Simulation summary

formula, symmetry, case, theory, remark, calculated lowest direct band-gap energy E_dir [eV], observed
TiZrHfO6, "P3m1, #156", -, HSE06, -, 3.495, -
ZnMgO2, "R-3m, #166", +1% [11-20] uniaxial strain, PBEsol+D3, -, 2.382, "ZnMgO2 (alloy, P63mc): band gap = 4.5 eV (film)"
Al2Ga2Sb3As, "Cm, #8", -, PBE, -, 0.229, -
BaSb2O6 (barium antimonate), "P-31m, #162", "biaxial ε_∥ = +2.4%, (0001) plane", PW91, -, 2.237, -
CaAl2Si2-type BaCd2As2, P-3m1, -, HSE06@PBE, -, 0.893, "band gap = 0.73 eV (powder, photoluminescence)"
GaIn3Te4, "Pm, #6", -, PBE+D3(BJ), doubtful: the gap is so narrow that the bands may be crossed or inverted, 0.094, -
Li2S (lithium sulfide), "Pn-3m, #224", -, r²SCAN, -, 3.633, -
AlGa3N4, Cm, +3% shear strain between [001] and [010], PBE0@PBE, -, 4.496, "AlGa3N4 (alloy, P63mc): band gap = 3.95 eV (film, 106 nm, 300 K, spectroscopic ellipsometry)"